Calculated properties

According to DFT (PBEsol), tetragonal Cu2 La1 O4 (No. 88) has a volume of 11.8 Å³/atom.
According to MACE-MPA-0+D3(BJ) (machine-learned potential), TiZr3S4Se4 (P3m1) has a volume of 22.6 Å³/atom.
At the r2SCAN meta-GGA level, rhombohedral Al1 O6 Sc1 Y2 (No. 148) shows a volume of 11.3 Å³/atom.
According to r2SCAN meta-GGA, triclinic Cs2 H2 S1 Se1 (No. 2) has a volume of 32.8 Å³/atom.
According to rVV10, orthorhombic C12H8O4S4 (No. 20) ((001) in-plane biaxial strain of +2.4%) has a volume of 11.2 Å³/atom. When unstrained C12H8O4S4 (C2221) is measured, the volume is 11.22 Å³/atom (293 K, diffraction).
According to DFT (PBEsol), CoCuAl (I4mm) (+0.75% uniaxial strain along [100]) has a volume of 11.6 Å³/atom.
At the r2SCAN meta-GGA level, tetragonal Au1 Mn2 Ru1 Sb2 (No. 115) (+3% uniaxial deformation along [110]) shows a volume of 20.4 Å³/atom.
At the DFT (PBEsol) level, CdSiAs2 (Fdd2) shows a volume of 23.8 Å³/atom.
According to DFT (PBEsol), orthorhombic Nb1 Ru6 Si5 (No. 65) has a volume of 12.9 Å³/atom.
At the SevenNet-0 (machine-learned potential) level, AgLi2AcBi2 (P-3m1) shows a volume of 26.2 Å³/atom.
At the r2SCAN meta-GGA level, FeF3 (Pm-3m) (spins parallel) shows a volume of 14.4 Å³/atom. In experiments on FeF3 (R-3c), the volume is 12.98 Å³/atom (diffraction).
According to PET-OMAD-S (machine-learned potential), orthorhombic Ag2 S4 Sn1 Zn1 (No. 23) (remark: doubtful: it relaxed to a cell whose proportions differ from the given one's by over 8%) has a volume of 21.3 Å³/atom.
According to SevenNet-l3i5 (machine-learned potential), tetragonal Cd1 Co1 O2 (No. 129) (remark: not the ground state) has a volume of 12.1 Å³/atom.
At the HSE06+D3 level, monoclinic C8H4P2 (No. 14) shows a volume of 15.1 Å³/atom.
At the MACE-MPA-0 (machine-learned potential) level, orthorhombic Mn1 Pt2 (No. 62) shows a volume of 15.2 Å³/atom.
According to r2SCAN meta-GGA, tetragonal Hg1 Pd6 Pt1 (No. 123) has a volume of 15.6 Å³/atom.
At the r2SCAN meta-GGA level, MgZr2Pt4Zn (R-3m) (R-3m order with 50% unlike pairs) shows a volume of 17.2 Å³/atom.
At the DFT (PBEsol) level, 6H-Ba3SrTa2O9 (pressure: 6 GPa) shows a volume of 15.4 Å³/atom. In experiments on Ba3SrTa2O9 (P63/m) at ambient pressure, the volume is 16.35 Å³/atom (diffraction).
At the r²SCAN+rVV10 level, rhombohedral Cr9 W4 (No. 166) shows a volume of 12.8 Å³/atom.
At the BEEF-vdW level, tetragonal Au1 Ca1 Ga6 (No. 123) (pressure: 5 GPa) shows a volume of 19.3 Å³/atom.
According to r²SCAN+D3(BJ), B8 aluminum arsenide ((0001) in-plane biaxial strain of -2%) has a volume of 17.3 Å³/atom. In experiments on unstrained AlAs (F-43m), the volume is 22.67 Å³/atom (diffraction).
According to DFT (PBEsol), cubic In1 O1 Sm3 (No. 221) has a volume of 23.5 Å³/atom.
At the PET-OMat-S (machine-learned potential) level, C40 tantalum disilicide (No. 181) shows a volume of 14.7 Å³/atom. Measurements on it find a volume of 14.47 Å³/atom (diffraction).
At the r2SCAN meta-GGA level, Be2SnPbAs4 (I-4) shows a volume of 22.8 Å³/atom.
At the r2SCAN meta-GGA level, orthorhombic calcium peroxide (No. 33) shows a volume of 12.5 Å³/atom.
At the r2SCAN meta-GGA level, orthorhombic Ag2 Al6 Mo1 Ni1 (No. 38) shows a volume of 14.9 Å³/atom.
At the DFT (PBEsol) level, tetragonal Al2 Ir2 Mn1 Pd1 Ti2 (No. 115) ((001) in-plane biaxial strain of +0.8%) shows a volume of 13.8 Å³/atom.
According to SCAN+rVV10, Sr4PBiSe (I4mm) has a volume of 36.9 Å³/atom.
According to DFT (PBEsol), tetragonal Al2 Au1 Cu1 Se4 (No. 82) (pressure: 1 GPa) has a volume of 22.2 Å³/atom.
According to DFT (PBEsol), rhombohedral Cr1 N4 Nb1 Ti2 (No. 160) has a volume of 9.4 Å³/atom.
At the r²SCAN+rVV10 level, trigonal C4 Si1 Ta1 Ti2 (No. 156) ((10-10) in-plane biaxial strain of -4.5%) shows a volume of 12.0 Å³/atom.
According to r2SCAN meta-GGA, tetragonal N2 Nb1 O4 Sr2 Ta1 (No. 103) (pressure: 7.5 GPa) has a volume of 12.7 Å³/atom.